- elpasolite Cs2NaLuCl6 (Fm-3m): r2SCAN meta-GGA calculated lowest direct band-gap energy E_dir 6.030 eV
- tantalum tungsten sulfide (TaWS₄) (P6̄m2): r2SCAN meta-GGA density of states N(E) averaged over approximately E_F ± 0.2 eV 0.398 states/eV per atom
- Co₂Pd intermetallic (I4/mcm): DFT (PBEsol) density ρ 9.387 g/cm3, average nearest-neighbour interatomic distance 2.270 angstrom, a 5.637 angstrom, lattice parameter c 4.995 angstrom, average distance from the Pd site to its 10 nearest neighbors 2.518 angstrom
- Ni₂AsBi (P6̄m2), (0001) biaxial strain, ε = -1.5%: PET-MAD-S 1.6 (machine-learned potential) strain energy per atom 2.915 meV atom⁻¹, average in-plane stress (σ_xx + σ_yy)/2 (tensile > 0) -1.691 GPa
- AgTl intermetallic (P4/mmm): DFT-LDA (remark: without LO-TO splitting) highest phonon wavenumber at q = 0 (without LO–TO splitting) 107 cm-1
- SiCO₄ (C222₁): DFT (PBEsol) maximum distance from Si to its first-shell neighbors 1.638 angstrom
- spinel CdCr₂S₄, opposite spins on successive (001) layers: DFT (PBE) maximum local spin moment 2.655 μ_B, energy difference ΔE relative to the ferromagnetically initialised solution 44.89 meV per Cr atom [experimental value: CdCr2S4 (normal cubic spinel, Fd-3m): ordered moment 3 μB (single crystal, for Cr, 2 K, SQUID magnetometry)]
- CuGe3Te4 (Cmmm): MACE-MPA-0 (machine-learned potential) G_H 22.08 GPa, Young's modulus E in the Hill approximation 57.70 GPa
- rutile-type ZrO2 (P42/mnm): WC (remark: doubtful: it includes the strain energy of another functional's geometry) energy difference ΔE with respect to the fluorite structure 29.84 meV atom⁻¹
- anatase HfO₂: vdW-DF cell volume per atom 14.5 Å^3/atom [experimental value: HfO2 (P21/c): volume 11.53 Å³/atom (diffraction)]
- Na₂SnBr₃I₃ (Fmm2): DFT (PBE) average electron effective mass 0.45 m_e
- rhombohedral NaNbO₃ (R3c): DFT-LDA heat of formation -2.83 eV per atom [experimental value: NaNbO3 (Pbcm): formation enthalpy -1315.9 kJ/mol, or -2.7277 eV/atom (298 K)]
- Sb2TaNbS8, sheet, -1% biaxial strain in its plane: DFT (PBE) average nearest-neighbour interatomic distance 2.494 angstrom, out-of-plane distance between the outermost atoms 2.930 angstrom, shortest Ta–X distance (X in the first shell) 2.442 angstrom, maximum distance from Ta to its first-shell neighbors 2.493 angstrom
- Ba₂Sn₃ intermetallic (Immm), (010) biaxial strain, ε = +0.8%: DFT (PBEsol) density of states N(E) averaged over approximately E_F ± 0.2 eV 0.564 states/eV per atom, strain energy per atom 0.794 meV atom⁻¹, average in-plane stress (σ_xx + σ_yy)/2 (tensile > 0) 0.505 GPa
- SnSiO₄ (Cmmm): PBEsol+D3(BJ) hole effective mass (harmonic mean over directions) 1.348 m_e
- copper nickel selenide (CuNiSe₂) (P3m1): MS2 density of states N(E) averaged over approximately E_F ± 0.2 eV 0.909 states/eV per atom, Fermi-surface average of v_F 3.857 10⁵ m/s
- wurtzite ZnO (P6₃mc): GW (G₀W₀@LDA) calculated energy band gap 2.40 eV [experimental value: band gap 3.37 eV (powder, 10 K, photoluminescence)]
- Ni2CuAl (P3m1): PET-OMat-S (machine-learned potential) stiffness matrix element C11 284.3 GPa, stiffness matrix element C12 128.1 GPa, stiffness matrix element C13 84.19 GPa, stiffness matrix element C33 324.0 GPa, stiffness matrix element C44 35.02 GPa
- CdZnS2 (P3m1), on the lattice of CdZnSe2: Stillinger-Weber (force field) stiffness matrix element C44 32.23 GPa, VRH Poisson's ratio 0.216, longitudinal acoustic velocity (polycrystalline average) 5.007 km s⁻¹, polycrystalline shear wave velocity 3.012 km s⁻¹, Debye characteristic temperature from elastic data 338.8 K
- zinc tin oxide (ZnSn₃O₄) (P4mm): r²SCAN+D3(BJ) average electron effective mass 0.50 m_e
- Pt₂In₃Ga intermetallic (P4̄m2): revPBE calculated energy band gap 0.00 eV
- 2H-SnS₂ (P3̄m1): PBE+D3(BJ) calculated lowest direct band-gap energy E_dir 1.738 eV [experimental value: smallest direct gap 2.88 eV (optical measurement)]
- Pt (Fm3̄m): optB88-vdW Fermi-surface average of v_F 4.059 10⁵ m/s, energy relative to hcp -55.35 meV atom⁻¹
- δ-MoN (P63mc), -2% uniaxial strain along [1-100]: r2SCAN meta-GGA cell volume per atom 10.0 Å^3/atom [experimental value: unstrained MoN (P63mc): volume 10.01 Å³/atom (diffraction)]
- B2 CoHf (Pm-3m): DFT (PBEsol) (remark: not the ground state) magnetic moment 0.13 Bohr magnetons per atom
- fcc Pd, (001) biaxial strain, ε = -3%: GFN1-xTB (tight binding) strain energy per atom 0.694 meV atom⁻¹, average in-plane stress (σ_xx + σ_yy)/2 (tensile > 0) -1.565 GPa
- PdCo₂Ni intermetallic (P2₁/m): PET-OMat-S (machine-learned potential) heat of formation 0.03 eV per atom
- SnGePb₄ (P3m1), at 1.5 GPa: r2SCAN meta-GGA density of states N(E) averaged over approximately E_F ± 0.2 eV 0.182 states/eV per atom
- Sn₂PbSiO₈ (I4̄m2): DFT (PBEsol) density ρ 6.820 g/cm3, average nearest-neighbour interatomic distance 1.880 angstrom, a 6.636 angstrom, lattice parameter c 6.643 angstrom, average Sn-site bond length (first coordination sphere) 2.131 angstrom
- indium gallium selenide (In₃GaSe₄) (P3m1): MACE-MPA-0+D3(BJ) (machine-learned potential) compression modulus 31 GPa
- L10 FePt (P4/mmm), -0.5% biaxial strain in the (001) plane: DFT (PBE) (remark: without LO-TO splitting) highest phonon wavenumber at q = 0 (without LO–TO splitting) 232 cm-1
- Ge₂Si (Fm3̄m): DFT-LDA cell volume per atom 18.8 Å^3/atom